Calculated properties

formula; symmetry; case; theory; volume [Å³/atom]; experimental value
ZrGe3Si2N8; C2; +3% isotropic strain within the (001) plane; PET-OMAD-S (machine-learned potential); 11.7; -
Ni4AlSi; P-6m2; -; PBE; 11.3; -
CdSnSb2; I-42d; -; PET-OMAD-S (machine-learned potential); 34.2; -
Sb; Fm-3m; -; LDA; 26.4; volume 24.49 Å³/atom (diffraction)